| compound | symmetry | case | measured | method | calculated bandgap [eV] |
|---|---|---|---|---|---|
| Cu2S | Pn-3m | +3% biaxial strain in the (001) plane, other dimensions held | unstrained Cu2S (phase not stated): band gap 1.21 eV | r²SCAN | 1.72 |
| Ag5Pb2O6 | P-31m, No. 162 | - | band gap 0 eV (a metal, no gap) | r²SCAN | 0.00 |
| NaAgO | I4/mmm, No. 139 | starting from the I-4m2 structure | - | PBE0@PBE | 3.14 |
| In2Ga3P2As3 | Imm2, No. 44 | ε = -4.5% along [001], all other strain components zero | - | PBEsol | 0.57 |